DFT results

NdRh2Si2 (I4/mmm) by r2SCAN meta-GGA -> density of states at the Fermi level 0.49 per eV per atom
LaLu3S6 (P21/m) by r2SCAN meta-GGA -> bulk modulus K 79 GPa
PaTaVO6 (P-31c) by HSE06 hybrid DFT -> calculated band gap Eg 2.53 eV
CaCuO8W2 (P-1) by r2SCAN meta-GGA -> C24 -31.8 GPa, C25 -22.0 GPa, C26 -11.3 GPa, C34 -9.9 GPa, C35 14.5 GPa, C36 -5.3 GPa
zircon-type lutetium phosphate by r2SCAN meta-GGA -> shear modulus μ 75.7 GPa, elastic modulus (E) 197 GPa, Poisson coefficient 0.30, mass density 6.52 g/cm3, B 158 GPa, universal anisotropy index A^U 2.4; vs lab value: shear modulus 73.3 GPa (Hill average of elastic constants measured by Brillouin scattering), Young's modulus 192.1 GPa (Hill average of elastic constants measured by Brillouin scattering), Poisson's ratio 0.31 (Hill average of elastic constants measured by Brillouin scattering), density 6.53 g/cm³, bulk modulus 169.3 GPa (Hill average of elastic constants measured by Brillouin scattering)
InPt2Tb (P63/mmc) by r2SCAN meta-GGA -> width of the hyperbolic region 0.00 eV, average interband ε₂ between 800 and 2500 nm 38
CrO5P (P4/n) by HSE06 hybrid DFT -> calculated direct band gap 3.40 eV
Ag6MgZn (P-6m2) by r2SCAN meta-GGA -> C11 140 GPa, C12 81.9 GPa, C13 63.0 GPa, C33 164 GPa, C44 19.0 GPa
RhSc3Te2Zr3 (P-62m) by r2SCAN meta-GGA -> plasma frequency ωp 2.90 eV, rms electron group velocity at EF 3.28 ×10⁵ m/s, figure of merit ρ0λ 19.7 ×10⁻¹⁶ Ω m², minimum unscreened plasma frequency 1.76 eV, highest plasma frequency ωp in any direction 4.37 eV, best-axis ρλ 8.84 ×10⁻¹⁶ Ω m²
PuS3Sc (Pnma) by r2SCAN shifted to the HSE06 gap -> refractive index along the a axis at 589 nm 2.87, b-axis refractive index at 589 nm 2.85, refractive index nc at 589 nm 2.86
As3Rh4Sn (Pm) by r2SCAN meta-GGA -> reflectance at a wavelength of 450 nm 48 %, reflectance at a wavelength of 550 nm 51 %, reflectance at a wavelength of 633 nm 52 %, reflectance at a wavelength of 650 nm 52 %
AuMg3Sc4 (P4/mmm) by r2SCAN meta-GGA -> bare conduction-electron plasma energy Ep 3.55 eV, minimum unscreened ħω_p over polarizations 3.16 eV, lowest plasmon energy 12.02 eV, negative of the ratio of the real to the imaginary part of the permittivity at 633 nm 0.19, solar energy absorption of an opaque layer 43 %, VLT (10 nm film) 31 %